Computed values

Compound	Symmetry	System	measured	Theory	Remark	Result
AlCoIrZr	F-43m	-	-	DFT (PBEsol)	-	DOS near E<sub>F</sub> (about ±0.2 eV) 0.378 states/eV per atom; mean Fermi velocity ⟨v<sub>F</sub>⟩ 3.631 10⁵ m/s; electron spin polarization in an energy window around E<sub>F</sub> 59.33 %; shear modulus (VRH average) 76.45 GPa; Hill-averaged Young's modulus 203.3 GPa; C<sub>11</sub> 271.9 GPa
MgBaAsBr	P4/nmm	-	-	PET-MAD-S 1.6 (machine-learned potential)	-	average volume per atom 29.7 Å³ per atom
1T-zirconium diselenide	P-3m1	-	-	RPA@r²SCAN	-	total energy with respect to the R-3m structure -9.75 meV/atom
CaNa<sub>2</sub>Cl<sub>4</sub>	Cmmm	-	-	DFT (r2SCAN)	-	ρ 2.077 g/cm3; average nearest-neighbor distance ⟨d<sub>NN</sub>⟩ 2.753 Å; lattice parameter a 7.917 Å; unit-cell parameter b 11.41 Å; c-axis length 4.033 Å; ⟨d⟩ from the Ca site to its 6 NNs 2.726 Å
stannite ZnAg<sub>2</sub>GeS<sub>4</sub>	-	-	-	DFT (PBEsol)	without LO-TO splitting	highest-frequency Γ mode without LO–TO splitting 367 1/cm
W<sub>2</sub>PtCoP<sub>4</sub>	P-3m1	-	-	DFT (r2SCAN)	-	ΔE<sub>f</sub> -0.44 eV/atom
Co<sub>4</sub>Sb<sub>4</sub>TeSe<sub>3</sub>	R3	-	-	PET-OMat-S (machine-learned potential)	-	K<sub>0</sub> 105 GPa
BaGeF<sub>4</sub>	P4/mmm	-	-	MS1	-	calculated band gap 3.45 eV
MgAuTa<sub>2</sub>	P4/mmm	-	-	DFT (r2SCAN)	-	ρ 13.45 g/cm3; average nearest-neighbor distance ⟨d<sub>NN</sub>⟩ 2.878 Å; lattice parameter a 2.878 Å; c-axis length 8.697 Å; ⟨d⟩ from the Mg site to its 12 NNs 2.983 Å
PbAlRe	P4/nmm	-	-	vdW-DF3-opt1	doubtful: it includes the strain energy of another functional's geometry	ΔE<sub>f</sub> 0.24 eV/atom
Nb2Te	P4/nmm	-	-	HISS	-	calculated band gap 0.00 eV
Sn7Si	R3m	+0.75% biaxial strain in the (11-20) plane	-	DFT (PBEsol)	without LO-TO splitting	highest-frequency Γ mode without LO–TO splitting 307 1/cm
InMg<sub>8</sub>	I4/mmm	-	-	DFT (r2SCAN)	-	lattice parameter a 9.480 Å; c-axis length 4.483 Å; ρ 2.549 g/cm3; average nearest-neighbor distance ⟨d<sub>NN</sub>⟩ 3.143 Å
wolframite-type nickel(II) tungstate	-	under biaxial strain of -3% in the (100) plane	NiWO4 (P2/c): ordered moment = 2.25 μB (for Ni, by neutron diffraction, on a single crystal)	DFT (r2SCAN)	not the ground state	largest single-site spin moment (m<sub>max</sub>) 1.665 μB; strain energy per atom 17.94 meV/atom; mean in-plane stress (negative in compression) -9.128 GPa
Hf<sub>5</sub>BN<sub>4</sub>	I4/m	-	-	HSEsol	-	average volume per atom 11.8 Å³ per atom
YCdRbCl<sub>6</sub>	P312	-	-	LAK	-	electron effective mass m* 0.67 mₑ
SrCsH<sub>2</sub>F	P4/mmm	at 1.5 GPa	-	r²SCAN+D3(BJ)-ATM	-	average volume per atom 21.0 Å³ per atom
laitakarite (Bi<sub>4</sub>Se<sub>3</sub>)	-	under biaxial strain of +3% in the (0001) plane	unstrained Bi4Se3 (R-3m): volume = 30.08 Å³/atom (diffraction)	vdW-DF3-opt1	-	average volume per atom 30.6 Å³ per atom
AlPt<sub>2</sub>ScCa	I-4m2	-	-	r²SCAN+SOC	doubtful: it includes the strain energy of another functional's geometry	ΔE<sub>f</sub> -1.10 eV/atom
Hf3InN	Pm-3m	-	-	DFT (PBEsol)	without LO-TO splitting	highest-frequency Γ mode without LO–TO splitting 493 1/cm
Cs2MgH4	I4/mmm	+2.4% biaxial strain in the (100) plane	-	mTASK	-	calculated band gap 6.99 eV
Sn3SeTe2	P-3m1	-	-	DFT (r2SCAN)	-	lowest q = 0 optical phonon frequency ν<sub>opt</sub> (minus sign if imaginary) -49.05 1/cm
CaRhAl4Si2	P4/mmm	-	-	DFT (PBEsol)	without LO-TO splitting	highest-frequency Γ mode without LO–TO splitting 449 1/cm
body-centered cubic tantalum metal	-	under biaxial strain of -1.5% in the (111) plane	unstrained Ta (Im-3m): plasma energy = 7.2 eV (295 K, Drude fit), plasma energy = 6.2 eV	MS-B86bl	-	DOS near E<sub>F</sub> (about ±0.2 eV) 1.327 states/eV per atom; mean Fermi velocity ⟨v<sub>F</sub>⟩ 6.085 10⁵ m/s; direction-averaged ω<sub>p</sub> 9.255 eV; intraband plasma energy for polarisation parallel to the basal plane 9.245 eV; intraband plasma frequency ω<sub>p</sub> (E ∥ c) 9.275 eV; direction-averaged resistivity scaling figure of merit (ρ<sub>0λ</sub>) 4.073 10⁻¹⁶ Ω m²